MoSeTe, isolated sheet, +1.2% uniaxial strain in its plane, at right angles to a shortest lattice vector | HSE06@PBE | calculated lowest direct bandgap: 1.554 eV
orthorhombic Ga4Al2P5As (Pmm2), -0.5% uniaxial strain along [010] | DFT-PBEsol | largest Ga–ligand distance in the first coordination shell: 2.420 Å | average transverse strain: 0.120 %
orthorhombic TiNbSi2 (Immm), -2.4% uniaxial strain along [010] | DFT-PBEsol | largest Nb–ligand distance in the first coordination shell: 2.871 Å | average transverse strain: 0.581 %
ScInSe3 (P3m1) | PBE+D3(BJ) | elastic constant C44: -1.02 GPa
Sb2S3 (diantimony trisulfide), isolated sheet, +1.5% biaxial strain in its plane | DFT-PBEsol | energy difference ΔE with respect to the unstrained lattice: 1.398 meV atom⁻¹ | mean in-plane stress (σxx + σyy)/2 (negative in compression): 0.511 N/m
cubic Al (aluminium) (Fm-3m) | DFT-PBEsol | V/N: 16.2 Å³/atom [measured: volume 16.60 Å³/atom (diffraction)]
CuAl2-type Zr2Ni, -4.5% uniaxial strain along [100], other dimensions held | DFT-PBE | average DOS within approximately ±0.2 eV of the Fermi level: 1.007 states/eV per atom | energy difference ΔE with respect to the unstrained lattice: 20.83 meV atom⁻¹ | uniaxial stress (+ tensile, − compressive): -8.361 GPa
monoclinic ordered Ge0.75Si0.25O2 (P2/m) | DFT-PBEsol | me*: 0.28 m0
WHfV2O8 (Cmmm) | DFT-r2SCAN | net spin moment: 0.33 Bohr magnetons per atom
orthorhombic ZrPtSi2 (Pmc21) | rSCAN | V/N: 16.6 Å³/atom
ScAlN2 (P4/mmm), -0.8% biaxial strain in the (110) plane | DFT-PBEsol | me*: 0.20 m0
rhombohedral ScBi2FeO6 (R3), +1% biaxial strain in the (0001) plane | PET-OMat-S (machine-learned potential) (remark: not the ground state) | V/N: 13.6 Å³/atom
rhombohedral LuNiFeO4 (R3m), -2% biaxial strain in the (0001) plane | DFT-PBE | V/N: 11.6 Å³/atom
tetragonal Ti2CO2 (I-4m2), +3% uniaxial strain along [100] | DFT-r2SCAN | calculated band gap: 1.21 eV
cubic perovskite barium zirconium oxide, +1.5% biaxial strain in the (001) plane | DFT (LDA) (remark: without LO-TO splitting) | highest-frequency Γ mode without LO–TO splitting: 533 cm⁻¹ [measured: unstrained BaZrO3 (cubic perovskite, Pm-3m): highest zone-centre phonon 516 cm⁻¹ (single crystal, infrared reflectivity with Kramers-Kronig analysis)]
tetragonal SrMgO2 (P4/mmm) | MACE-MPA-0 (machine-learned potential) | elastic constant C44: 73.20 GPa | Voigt-Reuss-Hill Poisson ratio ν_VRH: 0.220 | polycrystalline longitudinal elastic wave velocity vl: 6.864 km/s | transverse acoustic velocity vT in polycrystalline form: 4.113 km/s | Debye temperature from elastic constants: 556.8 K